Computed values

LuHf2Zr in P-6m2 | PBEsol | unit cell dimension a 3.221 Å | c 10.19 Å | density 11.30 g/cc | mean nearest-neighbour (NN) spacing 3.125 Å | minimum atomic pair distance r_min 3.096 Å
Mg2Mn2N in Cmmm, Cd substituting for Mn (12-fold site), 1 in 12 | PBE | unit cell dimension a 6.168 Å | lattice parameter b 6.195 Å | c 3.768 Å | mean distance between the dopant and its 12 nearest neighbours 2.988 Å | relative change in volume per atom 1.196 %
ZrSiC2 in P6_3mc, Sc on the Zr site, under +1% of biaxial strain in the (0001) plane (on the ordered crystal's own axes), 12.5% Sc | PBEsol | unit cell dimension a 3.319 Å | c 11.17 Å | mean distance between the dopant and its 4 nearest neighbours 2.167 Å | relative change in volume per atom -0.064 %
AgCuS in Cmcm, Cd on the Cu site, 1 in 8 | PBE | unit cell dimension a 3.987 Å | lattice parameter b 7.009 Å | c 8.644 Å | mean distance between the dopant and its 3 nearest neighbours 2.499 Å | relative change in volume per atom 5.000 %
TaAs in I4_1md, Ge on the As site, 1 in 18 | PBEsol | unit cell dimension a 3.435 Å | c 11.59 Å | mean distance between the dopant and its 6 nearest neighbours 2.610 Å | relative change in volume per atom -0.038 %
Ga2NP in P3m1, Ge substituting for Ga (next to 1 N), 1 in 18 | PBEsol | unit cell dimension a 3.518 Å | c 5.828 Å | average distance from the dopant site to its nearest neighbor 1.918 Å | relative change in volume per atom 0.663 %
W3GeSi5 in Fmm2, In on the Si site (next to 3 Ge, 2 Si and 5 W), 1 in 15 | PBEsol | unit cell dimension a 4.583 Å | lattice parameter b 13.74 Å | c 7.969 Å | mean distance between the dopant and its 10 nearest neighbours 2.709 Å | relative change in volume per atom 2.418 %
1T-SnSe2 in P-3m1 | PBE+D3(BJ) | unit cell dimension a 3.847 Å | c 5.978 Å; vs expt.: a = 3.811 Å (CdI2 type (C6))
Co3NiSiGe in Pm, Pd on the Co site (next to 5 Co, 2 Ge, 3 Ni and 3 Si), 16.7% Pd | PBE | unit cell dimension a 5.167 Å | lattice parameter b 3.788 Å | c 7.199 Å | mean distance between the dopant and its 13 nearest neighbours 2.650 Å | relative change in volume per atom 4.583 %
IrPtNi2Si4 in Pm | PBEsol | unit cell dimension a 5.278 Å | lattice parameter b 3.470 Å | c 5.793 Å
Mg2GeSiN4 in Pc | PBE | unit cell dimension a 5.137 Å | lattice parameter b 5.440 Å | c 8.342 Å
In2Ga2SSe3 in P3m1, P substituting for S, 1 in 4 | PBE+D3(BJ) | unit cell dimension a 3.866 Å | c 16.02 Å | mean distance between the dopant and its 3 nearest neighbours 2.376 Å | relative change in volume per atom -0.724 %
TiTaMo6 in P4/mmm | PBE | unit cell dimension a 4.493 Å | c 6.358 Å
WMoSe4 in C2/m | r2SCAN+D3(BJ) | unit cell dimension a 26.68 Å | lattice parameter b 3.302 Å | c 5.719 Å | density 8.039 g/cc | mean nearest-neighbour (NN) spacing 2.526 Å | β angle of the conventional unit cell 102.4 °
Cu4SnP10 in R3m, Ge on the P site (site 1 of 4), 1 in 20 | r²SCAN | unit cell dimension a 7.260 Å | c 17.88 Å | mean distance between the dopant and its 4 nearest neighbours 2.360 Å | relative change in volume per atom 0.274 %
TaVC2 in R-3m | PBEsol | unit cell dimension a 3.049 Å | c 14.74 Å
fcc Cu, substitutional Ag atom, 3.7% Ag | PBE | unit cell dimension a 3.664 Å | mean distance between the dopant and its 12 nearest neighbours 2.633 Å | relative change in volume per atom 1.686 %
MgI2, Li substituting for Mg in a sheet, 1 in 12 | r²SCAN | unit cell dimension a 4.165 Å | vertical height h between the lowest and highest atoms 3.404 Å | mean distance between the dopant and its 6 nearest neighbours 2.983 Å | relative variation of the area per atom -1.017 %
SnGe in P3m1 | r²SCAN | unit cell dimension a 4.332 Å | c 10.71 Å
CSi3 in P3m1 | PBEsol | unit cell dimension a 3.369 Å | c 5.913 Å | density 2.750 g/cc | mean nearest-neighbour (NN) spacing 2.022 Å | average distance from C to its 4 nearest neighbors 1.992 Å
TiCoSi in P-62m | PBE | unit cell dimension a 6.024 Å | c 3.715 Å | density 5.757 g/cc | mean nearest-neighbour (NN) spacing 2.415 Å | minimum atomic pair distance r_min 2.329 Å
NbW3Se8 in Pmm2 | r2SCAN+D3(BJ) | unit cell dimension a 3.338 Å | lattice parameter b 12.94 Å | c 5.784 Å
Cu4SbAs in P4mm, under +2.25% of biaxial strain in the (001) plane | PBE | unit cell dimension a 4.022 Å | c 5.930 Å
CdZn3S2Se2 in Cm, In on the Zn site (next to 4 Se), under +2.4% of biaxial strain in the (11-20) plane (on the ordered crystal's own axes), 1 in 12 | PBEsol | unit cell dimension a 7.026 Å | lattice parameter b 3.946 Å | c 13.52 Å | mean distance between the dopant and its 4 nearest neighbours 2.651 Å | relative change in volume per atom 1.477 %
GaAl3P2As2 in Pm, Pb on the Ga site, 1 in 4 | r²SCAN | unit cell dimension a 6.893 Å | lattice parameter b 3.973 Å | c 6.869 Å | mean distance between the dopant and its 4 nearest neighbours 2.711 Å | relative change in volume per atom 2.676 %
HfZr3O8 in Pmm2, F on the O site (site 6 of 6), 12.5% F | PBE | unit cell dimension a 3.594 Å | lattice parameter b 7.285 Å | c 5.213 Å | mean distance between the dopant and its 2 nearest neighbours 2.142 Å | relative change in volume per atom -0.357 %
ThCr2Si2-type BaRh2As2, Al on the As site, 1 in 10 | r²SCAN | unit cell dimension a 4.079 Å | c 12.92 Å | mean distance between the dopant and its 4 nearest neighbours 2.431 Å | relative change in volume per atom 0.446 %
Nb2CN in R-3m | LDA | unit cell dimension a 3.113 Å | c 15.24 Å | density 8.249 g/cc | mean nearest-neighbour (NN) spacing 2.177 Å | minimum atomic pair distance r_min 2.153 Å
epsilon-HfH2 in I4/mmm | r²SCAN | unit cell dimension a 3.456 Å | c 4.301 Å; vs expt.: a = 3.461, c = 4.395 Å (diffraction)
NbSSe in P-6m2 | PBE+D3(BJ) | unit cell dimension a 3.361 Å | c 12.21 Å
NbTi3Si2Ge2 in Pm, Cu on the Si site (site 1 of 2), 1 in 8 | PBE | unit cell dimension a 4.475 Å | lattice parameter b 3.652 Å | c 7.647 Å | mean distance between the dopant and its 12 nearest neighbours 2.796 Å | relative change in volume per atom -0.873 %
Y2O3 in R-3c | PBEsol | unit cell dimension a 5.754 Å | c 14.94 Å | density 5.251 g/cc | mean nearest-neighbour (NN) spacing 2.224 Å | minimum atomic pair distance r_min 2.224 Å; vs expt.: Y2O3 (bcc, Ia-3): density = 5.03 g/cm³